Calculated properties

## Ga2ScTaBe2 in P-3m1, at a pressure of 4 GPa
PBE results
mean atomic volume: 14 A^3/atom

## L10 NiFe in P4/mmm
CHGNet 0.3.0 (machine-learned potential) results
mean atomic volume: 11 A^3/atom
observed: volume = 11.49 Å³/atom (diffraction)

## 3C-silicon carbide, biaxially strained by +1% in the (001) plane
PBEsol+D3 results
orientationally averaged effective hole mass (harmonic average): 0.541 mₑ
strain-induced change in total energy: 2.784 meV atom⁻¹
mean in-plane normal stress in the tension-positive convention: 4.199 GPa
observed: unstrained SiC (3C, F-43m): hole mass = 0.45 m_e

## Ti2Nb2Ni2C in I-4m2
PBE results
formation energy per atom: -0.4 eV atom⁻¹

## hcp Re in P63/mmc, +1.6% uniaxial strain along [1-100], other dimensions held
PET-OMat-S (machine-learned potential) results
strain-induced change in total energy: 6.394 meV atom⁻¹
σ (uniaxial, tension positive): 8.206 GPa

## Ba3Sc2O6 in I4/mmm
rSCAN results
remark: doubtful: it includes the strain energy of another functional's geometry
formation energy per atom: -3.3 eV atom⁻¹

## SnZrBa2O6 in Fm-3m
PBE results
total (electronic + ionic) dielectric constant: 28

## hcp copper, biaxially strained by -1.2% in the (11-20) plane
ADP (force field) results
strain-induced change in total energy: 2.049 meV atom⁻¹
mean in-plane normal stress in the tension-positive convention: -2.303 GPa

## Ag2CuSn in P3m1
WC results
remark: doubtful
N(E) within ~0.2 eV of EF: 0.307 states/eV per atom

## WHfO5 in I4mm, at a pressure of 3 GPa
HSE06@PBE results
computed Eg^dir: 3.319 eV

## Fe2CeDySi2 in P4mm, biaxially strained by -1% in the (001) plane
PBEsol results
magnetic moment: 0.8 μB/atom

## MoW in Cmmm
PBEsol results
bulk modulus B: 302 GPa

## GaInN2 in Pmn21, biaxially strained by +2% in the (001) plane
PBE results
distance from Ga to its farthest first-shell neighbor: 2.051 Å
strain along the (001) plane normal: -1.255 %

## BaSrTi2O6 in Imm2, -0.75% biaxial strain in the (001) plane
MACE-MPA-0 (machine-learned potential) results
strain-induced change in total energy: 1.536 meV atom⁻¹
mean in-plane normal stress in the tension-positive convention: -2.577 GPa

## MoZrCS in P-6m2, P-6m2-ordered, unlike-pair fraction 0%
PBEsol results
computed band gap: 0.0 eV

## Sr6CN2Te in P4/mmm
HSE06 results
computed Eg^dir: 0.643 eV